EuSn2Sb2 (P-3m1); r²SCAN+rVV10; cell volume per atom 33.2 Å3/atom
ZrRhAs (F-43m); r²SCAN+rVV10; cell volume per atom 18.5 Å3/atom
KBF4 (P21/m); r²SCAN; cell volume per atom 13.6 Å3/atom [measured: KBF4 (Pnma): volume = 11.61 Å³/atom (diffraction)]
ordered InGa0.5Al0.5O3 (P-6m2); r²SCAN+rVV10; cell volume per atom 11.1 Å3/atom
Pb2TeO5 (C2/c); r²SCAN; cell volume per atom 14.8 Å3/atom [measured: volume = 14.66 Å³/atom (diffraction)]
Ag3SBr (R3); r²SCAN; cell volume per atom 22.4 Å3/atom
ordered LiBa0.5Ca0.5H3 (Cm); r²SCAN; cell volume per atom 11.5 Å3/atom
ZnGeP2S6 (P-31c); r²SCAN; cell volume per atom 22.0 Å3/atom
Ba2CrO5 (C2/m); r²SCAN; cell volume per atom 18.1 Å3/atom
PbBr4 (P-1); r²SCAN+rVV10; cell volume per atom 33.1 Å3/atom
PbVO3Cl (C2/m); r²SCAN+rVV10; cell volume per atom 16.2 Å3/atom
Ir3ZnB2 (P42/mmc); r²SCAN; cell volume per atom 11.8 Å3/atom